Simulation summary

compound; symmetry; case; theory; remark; result; measured
K2FeRuO6; R-3m; 2:2 superlattice; DFT (PBEsol); -; "density of states within about 0.4 eV of the Fermi level 0.445 states/eV per atom; spin polarisation near the Fermi level -2.89 %; largest spin moment on one atom 2.894 μB"; -
Sc2NiRuGa2; Pmma; 1 + 1 superlattice; HSE06 hybrid DFT; -; density of states within about 0.4 eV of the Fermi level 0.496 states/eV per atom; -
CdI2-type vanadium ditelluride; -; -; BEEF-vdW; -; calculated band gap 0.00 eV; -
MnFeIr4Co2; Pmmm; 2:2 superlattice; r²SCAN+rVV10; "not the ground state; doubtful"; energy of formation -0.07 eV/atom; -
La2AuZnSi2; P-6m2; -; PET-MAD-S 1.6 (machine-learned potential); -; bulk modulus 75 GPa; -
magnesium telluride (MgTe); Fm-3m; -; r2SCAN meta-GGA; -; median energy of the optical transitions 4.892 eV; -
AuAlSn; Pmmn; 2:2 superlattice; SevenNet-l3i5 (machine-learned potential); -; energy of formation -0.24 eV/atom; -
germanium diselenide (GeSe2); P21/c; -; r²SCAN+D3(BJ); -; energy of formation -0.29 eV/atom; GeSe2 (phase not stated): formation enthalpy = -90 kJ/mol (298 K)
Na2SiO3; Cmc21; -; HSE06 hybrid DFT; -; calculated band gap 5.69 eV; -
Cr2B3; Cmcm; -; DFT (PBEsol); -; energy of formation -0.48 eV/atom; -
Sc2Ir4SnGe; P4/nmm; 2 + 2 superlattice; SevenNet-0 (machine-learned potential); -; energy of formation -0.71 eV/atom; -
B1 indium nitride; -; -; DFT (PBEsol); -; volume 12.5 Å³/atom; InN (P63mc): volume = 15.39 Å³/atom (diffraction)
Fe4Pt6CoNi; P4/mmm; 1:1 superlattice; v2-sregTM; -; calculated band gap 0.00 eV; -
Ta3Ga; Cmcm; -; optB86b-vdW; -; volume 17.1 Å³/atom; -
Be8CoIrAl2; P-4m2; 2 + 2 superlattice; HSE06 hybrid DFT; -; energy of formation -0.47 eV/atom; -
Mo2AlN; P-6m2; -; DFT (PBEsol); -; density of states within about 0.4 eV of the Fermi level 0.671 states/eV per atom; -
Hf2CuPd; P4mm; 1:1 superlattice; DFT (PBEsol); -; "density of states within about 0.4 eV of the Fermi level 0.530 states/eV per atom; highest zone-centre vibration of the computed cell 174.6 cm⁻¹"; -
TaRhCu; I4mm; -; DFT (PBEsol); -; energy of formation -0.27 eV/atom; -
V5Cr; Cmmm; -; MACE-MPA-0 (machine-learned potential); -; bulk modulus 208 GPa; -
KRbGd2Se2S2; P2/m; 1:1 superlattice; LC-ωPBE; -; net moment 1.75 μB/atom; -
NiAs-type IrSn; P63/mmc; -; DFT (PBEsol); -; calculated band gap 0.00 eV; -
Ta3Au; P4/mmm; -; RPA@r²SCAN; -; energy of formation -0.02 eV/atom; -
Hf2TaNbCr8; P-4m2; 2:2 superlattice; HSE06 hybrid DFT; -; volume 13.9 Å³/atom; -
A15 Nb3Sb; -; -; PBEsol+SOC; -; density of states within about 0.4 eV of the Fermi level 0.761 states/eV per atom; -